DFT results

MgO2 (Pa-3), In substituting for Mg, 25% In
functional: ωB97X
calculated width of the largest electronic gap close to EF: 8.754 eV
calculated highest occupied to lowest unoccupied eigenvalue gap: 8.754 eV
M_tot per cell: 1 μ_B
maximum spin magnetic moment on a single atom: 0.447 μ_B
lab value: MgO2 (Pa-3): optical gap = 4.41 eV (nanostructure, UV-Vis absorption)

Zn6HgTe7 (P1)
functional: DFT (LDA)
calculated width of the largest electronic gap close to EF: 0.646 eV
calculated highest occupied to lowest unoccupied eigenvalue gap: 0.646 eV

Al2GaIn4As7 (P1), neutral Al_As (site 7 of 7), 28-atom cell
functional: HSE03
calculated width of the largest electronic gap close to EF: 0.516 eV
calculated highest occupied to lowest unoccupied eigenvalue gap: 0.000 eV
M_tot per cell: 0.000 μ_B
maximum spin magnetic moment on a single atom: 0.000 μ_B

BiIn2IrO8 (Cmmm), neutral Vac_O (next to 1 Bi, 1 In and 1 Ir), 24-atom cell
functional: DFT (r2SCAN)
remark: not the ground state
calculated width of the largest electronic gap close to EF: 0.324 eV
calculated highest occupied to lowest unoccupied eigenvalue gap: 0.322 eV

MgK2C2O6 (R-3m), neutral H_i, 33-atom cell
functional: hybrid DFT (HSE06)
remark: doubtful
calculated width of the largest electronic gap close to EF: 2.991 eV

CdMgSi2P4 (I-4), Zn_Cd, 1 in 4
functional: hybrid DFT (HSE06)
calculated width of the largest electronic gap close to EF: 2.064 eV
calculated highest occupied to lowest unoccupied eigenvalue gap: 2.064 eV

Zn5AlSeTe5 (P1), close pair
functional: DFT-PBEsol
calculated width of the largest electronic gap close to EF: 0.790 eV
calculated highest occupied to lowest unoccupied eigenvalue gap: 0.790 eV

TiZrS4, Nb_Zr in a sheet, 1 in 6
functional: DFT (r2SCAN)
calculated width of the largest electronic gap close to EF: 0.665 eV
calculated highest occupied to lowest unoccupied eigenvalue gap: 0.000 eV